Simulation summary

HSE06 run on CuRbO2 (C2/c), Ba atom occupying a Rb lattice site (BaRb), substitution level 1/8 finished: calculated widest gap near the Fermi level = 1.655 eV, calculated gap between filled and empty levels = 0.430 eV, net spin moment of the cell = 1 μB, largest spin moment on one atom = 0.430 μB
HSE06 run on iron disilicide (Cmce), W atom occupying a Fe lattice site (WFe) (site 2 of 2), substitution level 1/8 finished: calculated widest gap near the Fermi level = 1.040 eV, calculated gap between filled and empty levels = 1.040 eV [lab value: undoped FeSi2 (β, Cmce): band gap = 0.85 eV (direct, approximate)]
HSE06 run on ordered AlP0.8Sb0.2 (Cm), neutral P vacancy defect (VP) (site 3 of 4), 50-atom host supercell finished: calculated widest gap near the Fermi level = 0.633 eV, calculated gap between filled and empty levels = 0.633 eV, largest spin moment on one atom = 0.119 μB
DD-RSH-CAM run on W2CuLaO8 (P-1), P atom occupying an O lattice site (PO) (site 7 of 8), substitution level 1/16 finished: calculated widest gap near the Fermi level = 3.126 eV, calculated gap between filled and empty levels = 3.126 eV, net spin moment of the cell = 1 μB, largest spin moment on one atom = 0.783 μB
WC run on Zn2CdSeTe2 (I-4m2) finished: calculated widest gap near the Fermi level = 0.800 eV, calculated gap between filled and empty levels = 0.800 eV
HISS run on indium monosulfide (Pnnm) finished: calculated widest gap near the Fermi level = 3.062 eV, calculated gap between filled and empty levels = 3.062 eV [lab value: band gap = 2.11 eV (orthorhombic, single crystal, 10 K, optical absorption)]
HSE06 run on Ga7P6As (R3m), neutral Cu interstitial, 42-atom cell finished: calculated widest gap near the Fermi level = 1.387 eV, calculated gap between filled and empty levels = 0.000 eV
B1WC run on GaIn6YN8 (P-42m), neutral Y-on-In antisite (YIn) (site 2 of 3), 32-atom host supercell finished: calculated widest gap near the Fermi level = 1.339 eV, calculated gap between filled and empty levels = 1.339 eV
PBEsol run on ordered CuI0.75Cl0.25 (P-43m) finished: calculated widest gap near the Fermi level = 0.857 eV, calculated gap between filled and empty levels = 0.857 eV
HSE06 run on ordered Sr1.25Ca0.75Si (Pm), Sc atom occupying a Sr lattice site (ScSr) (site 3 of 5), substitution level 1/10 finished: calculated widest gap near the Fermi level = 0.642 eV, calculated gap between filled and empty levels = 0.000 eV
PBEsol+SOC run on åkermanite-type CuSr2Si2O7 (remark: doubtful) finished: calculated widest gap near the Fermi level = 2.304 eV
M06-SX run on hexagonal gadolinium indate, Zn atom occupying an In lattice site (ZnIn), substitution level 1/6 finished: calculated widest gap near the Fermi level = 2.570 eV, calculated gap between filled and empty levels = 1.024 eV, net spin moment of the cell = 41 μB, largest spin moment on one atom = 6.891 μB
r²SCAN run on AgHS (C2/m), neutral Ag vacancy, 24-atom cell finished: calculated widest gap near the Fermi level = 1.232 eV, calculated gap between filled and empty levels = 0.000 eV
DD-RSH-CAM run on Ti2HfBa3O9 (P-3m1), neutral Ba vacancy defect (VBa) (site 2 of 2), 30-atom host supercell finished: calculated widest gap near the Fermi level = 1.722 eV, calculated gap between filled and empty levels = 0.000 eV, net spin moment of the cell = 2 μB, largest spin moment on one atom = 0.697 μB
r²SCAN run on Ca4SeTe3 (Cmmm), I substituting for Se, 1 in 4 finished: calculated widest gap near the Fermi level = 2.037 eV, calculated gap between filled and empty levels = 0.000 eV
r²SCAN run on Pb2SnSTe2 (P3m1) finished: calculated widest gap near the Fermi level = 0.705 eV, calculated gap between filled and empty levels = 0.705 eV
DD-PBE0 run on pyrite-type GeN2, Ti atom occupying a Ge lattice site (TiGe), substitution level 1/8 finished: calculated widest gap near the Fermi level = 2.029 eV, calculated gap between filled and empty levels = 2.029 eV
HSE06 run on Cs2NaErF6 (I4/mmm) (remark: not the ground state; doubtful: the cell isn't fully relaxed) finished: calculated widest gap near the Fermi level = 7.497 eV, calculated gap between filled and empty levels = 7.497 eV, largest spin moment on one atom = 2.961 μB
HSE06 run on Sn3Ge3Se5Te (P3m1), Pb atom occupying a Sn lattice site (PbSn) (site 2 of 3), substitution level 1/9 finished: calculated widest gap near the Fermi level = 0.389 eV, calculated gap between filled and empty levels = 0.389 eV
HSE06 run on GaAuTe2 (I-42d), neutral O in an interstitial position (O_i), 32-atom host supercell finished: calculated widest gap near the Fermi level = 0.521 eV, calculated gap between filled and empty levels = 0.521 eV
r2SCAN+rVV10 run on langasite-type Mn3Pb3P2TeO14, neutral O vacancy defect (VO) (site 1 of 3), 46-atom host supercell (remark: not the ground state) finished: calculated widest gap near the Fermi level = 2.332 eV, calculated gap between filled and empty levels = 2.332 eV
HSE06 run on tetragonal silver gallium sulfide, Ta atom occupying a Ga lattice site (TaGa), substitution level 1/10 finished: calculated widest gap near the Fermi level = 2.049 eV, calculated gap between filled and empty levels = 0.205 eV [lab value: undoped AgGaS2 (chalcopyrite, I-42d): band gap = 2.75 eV]
PBEsol run on AgRbCsSb (P21/m), Ba atom occupying a Rb lattice site (BaRb), substitution level 1/8 finished: calculated widest gap near the Fermi level = 1.009 eV, calculated gap between filled and empty levels = 0.000 eV
HISS run on AgLa5Se8 (I-4), S atom occupying a Se lattice site (SSe) (site 1 of 2), substitution level 1/16 finished: calculated widest gap near the Fermi level = 2.450 eV, calculated gap between filled and empty levels = 2.450 eV
GW (G0W0@r2SCAN) run on Ga3AlAs2Sb2 (Pm) finished: calculated widest gap near the Fermi level = 0.497 eV, calculated gap between filled and empty levels = 0.497 eV
HSE12 run on Ba2Cd2Sb3 (C2/m), Zn substituting for Cd (site 1 of 2), 1 in 8 finished: calculated widest gap near the Fermi level = 0.634 eV, calculated gap between filled and empty levels = 0.634 eV
AK13 run on beta-magnesium molybdate, Cd atom occupying a Mo lattice site (CdMo) (site 1 of 2), substitution level 1/4 finished: calculated widest gap near the Fermi level = 1.905 eV, calculated gap between filled and empty levels = 1.905 eV [lab value: MgMoO4 (C2/m): optical gap = 4.97 eV (the energy at which the edge's Urbach tails converge, from 100 to 500 K, by optical absorption, on a single crystal)]
HSE06 run on HgCd2Se3 (P21), neutral Cd-on-Hg antisite (CdHg), 24-atom host supercell finished: calculated widest gap near the Fermi level = 1.095 eV, calculated gap between filled and empty levels = 1.095 eV
HSE06 run on K2NaInAs2 (C2/c), P substituting for As, 1 in 8 finished: calculated widest gap near the Fermi level = 1.371 eV, calculated gap between filled and empty levels = 1.371 eV
HSE06 run on VAg2PO6 (C2/m) finished: calculated widest gap near the Fermi level = 3.455 eV, calculated gap between filled and empty levels = 3.455 eV
GW (G0W0@r2SCAN) run on BiSF (Pnma) finished: calculated widest gap near the Fermi level = 2.796 eV, calculated gap between filled and empty levels = 2.796 eV
PBEsol run on Mg2ZnAs2 (P3m1), Cd substituting for Zn, 1 in 6 finished: calculated widest gap near the Fermi level = 0.479 eV, calculated gap between filled and empty levels = 0.479 eV